First-principles data

Compound	Space group	System	Theory	Remark	Result	experimental value
EuGe₃Pd	I4mm, tetragonal	-	DFT-r2SCAN	-	highest spin moment of any atom 6.841 Bohr magnetons	-
BiPTl₂	I4̄2d, tetragonal	-	DFT-r2SCAN	-	mean atomic volume 33.7 Å^3/atom	-
InO₆ScSnSr	R3, rhombohedral	-	DFT-HSE06	-	mean atomic volume 13.3 Å^3/atom	-
BaPPt₃	P4mm, tetragonal	-	DFT-PBEsol	-	computed Eg 0.00 eV	-
Au₂In	Fd3̄m, cubic	-	HISS	without LO-TO splitting	highest phonon wavenumber at q = 0 (without LO–TO splitting) 210 cm^-1	-
Ba₂InZn	P4/mmm, tetragonal	-	vdW-DF2	-	basal-plane ρλ 44.89 10⁻¹⁶ Ω m²; ρλ figure of merit for c-axis transport 15.58 10⁻¹⁶ Ω m²	-
Au₂IrZn₃	P4/mmm, tetragonal	-	MACE-MPA-0 (machine-learned potential)	-	bulk modulus 137 GPa	-
AgAlO2	P63/mmc	+1.12% shear strain between [11-20] and [0001]	DFT-r2SCAN	without LO-TO splitting	highest phonon wavenumber at q = 0 (without LO–TO splitting) 807 cm^-1	unstrained AgAlO2 (3-layer polytype, R-3m): highest zone-centre phonon 711 cm⁻¹ (powder, Raman)